Computed values

Within r²SCAN, rocksalt barium sulphide is found to have a computed bandgap energy of 2.58 eV. Experiment gives it a band gap of 3.8 eV (rock salt, indirect).
In2AlNAs2 (space group Imm2) was studied in PBEsol, where its computed bandgap energy equals 0.00 eV.
Within PBEsol, RuGe2 (space group Cmce) is found to have a computed bandgap energy of 0.00 eV.
Within PBEsol, ZrTi5N6 (space group C2/m) (uniaxial [100] strain of +1%) is found to have a computed bandgap energy of 0.00 eV.
SnO2 (space group P42/nmc) was studied in GW (G0W0 from PBE), where its computed bandgap energy equals 2.02 eV. In experiments on SnO2 (phase not stated), the band gap is 3.6 eV (bulk, approximate).
Ce2SnPbO6 (space group R3) was studied in PBE, where its computed bandgap energy equals 1.23 eV.
MgAl2PbO6 (space group P4/mmm) was studied in PBE, where its computed bandgap energy equals 0.00 eV.
Within HSE06, ordered Ga0.25Al0.75N (space group P-43m) (P = 8 GPa) is found to have a computed bandgap energy of 4.68 eV. When Ga0.25Al0.75N (alloy, wurtzite, P63mc) is measured, the band gap is 5.25 eV (film, 300 K, deep-UV photoluminescence).
YSc4InN6 (space group Cm) was studied in PBEsol, where its computed bandgap energy equals 0.49 eV.
A 2D sheet of SnIn2Te4 (in the unit cell of SnSc2Te4) was studied in HSE06, where its computed bandgap energy equals 0.00 eV.
ordered Na0.5Li0.5PF6 (space group R-3m) was studied in HSE06@PBE, where its computed bandgap energy equals 9.60 eV.
CdSn5Se6 (space group Cmm2) (uniaxial [010] strain of +0.5%) was studied in LDA, where its computed bandgap energy equals 0.00 eV.